DFT results

Formula, Symmetry, Case, Functional, Cell volume per atom [Å³/atom], expt.
TaW, Cmmm, (100)-plane biaxial strain: -2.4%, CHGNet 0.3.0 (machine-learned potential), 16.9, -
HfTa₂NbN₄, Cmmm, under 4.5 GPa pressure, DFT-PBE, 10.8, -
Nd₅Co₂As, I4/mcm, -, DFT-PBE, 25.0, -
LuPtSn, P6̄2m, (0001)-plane biaxial strain: +1%, DFT-r2SCAN, 21.0, -
SrVBi₂, I4/mmm, (001)-plane biaxial strain: -1.5%, SevenNet-0 (machine-learned potential), 29.5, -
GaSc₂AlB₂N₆, Cm, -, PET-MAD-S 1.6 (machine-learned potential), 10.3, -
HgTe, P6₃mc, -, PBE+D3, 35.8, HgTe (F-43m): volume = 34.01 Å³/atom (diffraction)
IrRh, Pmmm, -, DFT-PBE, 14.3, -
NbMo, Cmmm, -, DFT-PBEsol, 16.4, -
Zr₂PtNiSi₂, P2₁/m, -, MACE-MPA-0 (machine-learned potential), 15.9, -
TaNb3C2N2, Pmm2, -, MACE-MPA-0 (machine-learned potential), 11.1, -
Ta₄Co₆RhCu, Cm, under 1.5 GPa pressure, DFT-PBEsol, 12.7, -
Be₁₂Pt, I4/mmm, -, PW91, 8.4, -
fluorite-type CoSi₂, Fm3̄m, (001)-plane biaxial strain: -0.8%, DFT-r2SCAN, 12.4, unstrained CoSi2 (Fm-3m): volume = 12.87 Å³/atom (diffraction)
LiAuO, Fddd, at 5 GPa, DFT-r2SCAN, 12.1, -
MgZn₂Te₃, P3m1, -, DFT-PBEsol, 29.7, -
SnGe3, P3m1, -, DFT (LDA), 25.0, -
YZnPO, R3̄m, -, MACE-MPA-0 (machine-learned potential), 16.9, -
Si₂GeSn, Pmm2, (001)-plane biaxial strain: +2%, DFT (LDA), 23.9, -
TaSbO₅, P2/m, (001)-plane biaxial strain: +2.4%, MACE-MPA-0 (machine-learned potential), 14.6, -
CoNiO2, R-3m, -, PET-OMat-S (machine-learned potential), 9.7, -
TiAl₂, Fm3̄m, -, DFT-r2SCAN, 19.8, TiAl2 (Cmmm): volume = 16.09 Å³/atom (diffraction)
Hg3CdS2Te2, P4/mmm, at 1.5 GPa, MACE-MPA-0 (machine-learned potential), 25.1, -
β-BiI, C2/m, +2.4% biaxial strain in the (100) plane, PET-MAD-S 1.6+D3(BJ) (machine-learned potential), 41.8, unstrained BiI (C2/m): volume = 39.78 Å³/atom (diffraction)